When AgSrAs (P63/mmc) is measured, the volume is 24.55 Å³/atom (diffraction). hexagonal AgSrAs in P63/mmc was studied in DFT (PBEsol), where its atomic volume equals 24 A^3/atom.
Within PET-MAD-S 1.6 (machine-learned potential), GaAl4Sb5 in Imm2 (+1% uniaxial strain along [010]) is found to have an atomic volume of 30 A^3/atom.
FeB-type titanium monosilicide in Pnma was studied in BLYP, where its atomic volume equals 16 A^3/atom.
Within DFT (PBE), orthorhombic Nb2Hf2ZrN5 in Imm2 is found to have an atomic volume of 11 A^3/atom.
cubic Li7NaO4 in P-43m was studied in rSCAN, where its atomic volume equals 9 A^3/atom.
In experiments on NaF (Fm-3m) at ambient pressure, the volume is 12.44 Å³/atom (303 K, diffraction). villiaumite (sodium fluoride) (under an applied pressure of 2 GPa) was studied in MACE-MPA-0 (machine-learned potential), where its atomic volume equals 13 A^3/atom.
Within DFT (PBEsol), tetragonal SnHgS2 in P4/mmm is found to have an atomic volume of 22 A^3/atom.
Within DFT-LDA, orthorhombic CdAu2Ni4Li in Pmmm is found to have an atomic volume of 13 A^3/atom.
Within MACE-MPA-0+D3(BJ) (machine-learned potential), trigonal Ga8Se5S3 in P3m1 is found to have an atomic volume of 24 A^3/atom.
Within SevenNet-0 (machine-learned potential), trigonal ZnCdCaSb2 in P3m1 (+1% isotropic strain within the (0001) plane) is found to have an atomic volume of 28 A^3/atom.
As measured, FeNi (P4/mmm) has a volume of 11.49 Å³/atom (diffraction). Within LAK, cubic FeNi in Pm-3m is found to have an atomic volume of 12 A^3/atom.
Within CHGNet 0.3.0 (machine-learned potential), tetragonal hafnium titanate in I-4m2 is found to have an atomic volume of 13 A^3/atom.